First-principles data

Q: What does r2SCAN meta-GGA give for Sc₃Ru₃SiAs₂ [P6̄2m, no. 189]?
A: The volume per atom is 15.8 A^3/atom.

Task: estimate the r2SCAN0 result for YAlF6 [R-3].
Answer: volume per atom 14.5 A^3/atom

Q: What does r2SCAN+rVV10 give for Cs₂NaMoBr₆ [Fm3̄m, no. 225]?
A: The volume per atom is 32.4 A^3/atom.

Task: estimate the GGA-PBE result for KAuSe [Cmcm, no. 63].
Answer: volume per atom 32.5 A^3/atom
Measurements on it find a volume of 29.27 Å³/atom (diffraction).

Task: estimate the r2SCAN meta-GGA result for CoRuSe4 [P21/c].
Answer: volume per atom 17.5 A^3/atom

Task: estimate the r2SCAN meta-GGA result for Ti4NiAg [P4/mmm].
Answer: volume per atom 15.8 A^3/atom

Q: What does r2SCAN meta-GGA give for TaSeBr [C2/m, no. 12]?
A: The volume per atom is 25.4 A^3/atom.

Task: estimate the GGA-PBE result for V₃RuOs₂Be₂ [C2, no. 5].
Answer: volume per atom 12.4 A^3/atom